At the rev-vdW-DF2 level, xenotime-type ScPO$_{4}$ shows a cell volume per atom of 10.6 Å^3/atom. As measured, it has a volume of 10.50 Å³/atom (diffraction).

According to MS2, CsLu$_{7}$S$_{11}$ (#64) has a heat of formation of -2.14 eV per atom.